Calculated properties

compound, symmetry, theory, remark, result, experimental value
VRuIrPt, No. 47, r²SCAN, -, mean Bader basin volume (V) 8.8 Å³; mean Bader basin volume (Ru) 14.0 Å³; mean Bader basin volume (Ir) 16.3 Å³; mean Bader basin volume (Pt) 16.4 Å³, -
La2Au3InGa4, No. 115, r²SCAN, -, elastic constant (C11) 153 GPa; elastic constant (C12) 45.7 GPa; elastic constant (C13) 78.7 GPa; elastic constant (C33) 133 GPa; elastic constant (C44) 47.4 GPa; elastic constant (C66) 32.8 GPa, -
Mg2VNi9, No. 123, r²SCAN, -, formation energy -0.12 eV per atom, -
Ag6AuIn, No. 123, r²SCAN, -, "electrons per atom (filled shells, In 5p) 2.6; band centre from the Fermi level (filled shells, In 5p) -3.41 eV", -
MgPd14Ga, No. 123, r²SCAN, -, states at the Fermi level 1.13 per eV per atom, -
ordered Ba0.5Sr0.5InSn, No. 194, r²SCAN, -, "electrons per atom (filled shells, Sn 5s) 1.5; band centre from the Fermi level (filled shells, Sn 5s) -7.64 eV; electrons per atom (filled shells, Sn 5p) 3.3; band centre from the Fermi level (filled shells, Sn 5p) -2.44 eV", -
La10Si8O3, P6/mmm, r²SCAN, -, unscreened plasma energy of free electrons 1.96 eV; least unscreened plasma energy over polarisations 1.74 eV; lowest plasmon 13.40 eV; sunlight absorbed by an opaque piece 54 %; daylight through a 10 nm film 32 %; width of hyperbolic range 0.00 eV, -
SnSe, No. 87, r2SCAN+rVV10 shifted to the HSE06 gap, -, refractive index at long wavelengths 3.11; electronic permittivity 9.66; refractive index at 589 nm 3.79; birefringence at long wavelengths 0.318; birefringence at 589 nm 0.657; onset of direct absorption at 1 per μm 1.71 eV, "SnSe (Pnma): refractive index = 3.8 (at 589 nm), electronic permittivity = 16 (single crystal, along c, 295 K, far-infrared reflectance)"
Sr2AuAl6Si4, R-3m, r²SCAN, -, elastic constant (C11) 145 GPa; elastic constant (C12) 42.5 GPa; elastic constant (C13) 36.9 GPa; elastic constant (C33) 119 GPa; elastic constant (C44) 40.1 GPa; elastic constant (C14) 12.2 GPa, -
YNi2Al, No. 59, r²SCAN, -, interband ε2 (3 eV) 9.6; interband ε2 (5 eV) 5.5, -
ZnPdTeO6, No. 163, r²SCAN, -, electron mass (in the ab plane) 1.1 m_e; electron mass (along c) 2.1 m_e, -
Zr6MnSe2, No. 189, r²SCAN, -, states at the Fermi level per eV per atom of its element (Zr 4d) 0.72; states at the Fermi level per eV per atom of its element (Mn 3d) 0.67; states at the Fermi level per eV per atom of its element (Se 4p) 0.055, -
Y3Cu3Zn, No. 12, r²SCAN, -, volume 20.5 Å³ per atom, -
Rh3Pt5, No. 119, r²SCAN, -, elastic constant (C11) 324 GPa; elastic constant (C12) 191 GPa; elastic constant (C13) 190 GPa; elastic constant (C33) 332 GPa; elastic constant (C44) 110 GPa; elastic constant (C66) 122 GPa, -
PrPd2Si2, No. 139, r²SCAN, "metallic, and in good metals electrons carry most of the heat", bulk over shear modulus 2.14; longitudinal sound speed 5.34 km/s; transverse sound speed 2.86 km/s; mean sound speed 3.20 km/s; Debye temperature 364 K; minimum lattice thermal conductivity 0.90 W/(m K), -
CeCdCl6, No. 12, r2SCAN+rVV10, -, volume 27.6 Å³ per atom, -
RuRhP, No. 62, r²SCAN, -, colour CIELAB (L*) 75; colour CIELAB (a*) -1; colour CIELAB (b*) -1; colour CIELAB (C*) 2, -
C14H9F3N4O, No. 2, r2SCAN+rVV10, -, "electrons per atom (filled shells, N 2p) 3.1; band centre from the valence band top (filled shells, N 2p) -5.15 eV; electrons per atom (filled shells, F 2p) 5.1; band centre from the valence band top (filled shells, F 2p) -6.61 eV", -
Na3MnRh2S6, No. 12, r²SCAN, -, hole mass (along a) 1.4 m_e; hole mass (along b) 5.1 m_e; hole mass (normal to the ab plane) 14 m_e, -
LaPd2Sb, No. 166, r²SCAN, -, plasma frequency 4.44 eV; rms Fermi velocity 6.97 ×10⁵ m/s; resistivity times mean free path 18.0 ×10⁻¹⁶ Ω m²; lowest plasma frequency 3.34 eV; highest plasma frequency 4.90 eV; resistivity times mean free path along best axis 15.0 ×10⁻¹⁶ Ω m², -
Sc2WRh9, No. 123, r²SCAN, -, states at the Fermi level 0.88 per eV per atom, -
ScMgIr2, Fm-3m, r²SCAN, -, plasma frequency 7.22 eV; rms Fermi velocity 8.81 ×10⁵ m/s; resistivity times mean free path 8.57 ×10⁻¹⁶ Ω m², -
Cs2Tl2SnBr6, C2/m, r2SCAN+rVV10, -, electron density of states mass 0.67 m_e; effective density of conduction states at 300 K 1.4e+19 per cm³; distance to the next conduction band 0.38 eV; hole mass 1.8 m_e; hole density of states mass 4.1 m_e; effective density of valence states at 300 K 2.1e+20 per cm³, -
ScPoI, Pmmn, r2SCAN+rVV10 shifted to the HSE06 gap, -, refractive index at long wavelengths 2.90; electronic permittivity 8.40; refractive index at 589 nm 3.60; birefringence at long wavelengths 0.475; birefringence at 589 nm 1.056; onset of direct absorption at 1 per μm 1.56 eV, -